DFT results

Ba2ZrS4 (I4/mmm), start: r²SCAN by derived from G0W0 from r2SCAN -> calculated absolute difference between the G0W0 band gap and 1.7 eV 0.09 eV
NiK2P2 (Cmcm) by r2SCAN+rVV10 -> cell volume per atom 22.4 Å^3/atom; vs expt.: volume 24.76 Å³/atom (diffraction)